Computed values

When BiCdPSi (I2$_{1}$2$_{1}$2$_{1}$) (+2.4% uniaxial strain along [010]) is calculated with PET-OMat-S (machine-learned potential), the energy relative to the unstrained cell is 1.980 meV/atom and the uniaxial stress, positive in tension is 0.988 GPa. When ordered SnS$_{0.8}$Se$_{0.2}$ (I4/mmm) is calculated with PET-OMAD-S (machine-learned potential), the bulk modulus is 57 GPa. When In2Al3As2Sb3 (R3m) (-4.5% biaxial strain in the (0001) plane) is calculated with DFT-r2SCAN, the calculated smallest direct gap is 0.646 eV. When beta-GaS (P63/mmc) is calculated with r²SCAN+D3(BJ) (remark: without LO-TO splitting), the highest zone-center phonon frequency is 367 cm-1. When GaS (P63/mmc) is measured, the highest zone-centre phonon is 359 cm⁻¹ (layered hexagonal, Raman spectroscopy).